DFT results

r²SCAN predicts that monoclinic TlPtF$_{6}$ in No. 12 (remark: doubtful: it includes the strain energy of another functional's geometry) has a formation energy of -1.68 eV per atom. OFR2 gives tetragonal molybdenum monoboride (+0.8% biaxial strain in the (100) plane) a volume of 10.4 Å³ per atom. Experimentally, unstrained MoB (I41/amd) has a volume of 10.23 Å³/atom (diffraction). vdW-DF3-opt2 gives rocksalt zinc oxide in No. 225 a calculated band gap of 0.81 eV. Experimentally, ZnO (phase not stated) has a band gap of 3.2 eV (probably optical gap). HSE06 gives RbSrIrH6 in F-43m (on the lattice of CsSrIrH6) a calculated band gap of 4.38 eV.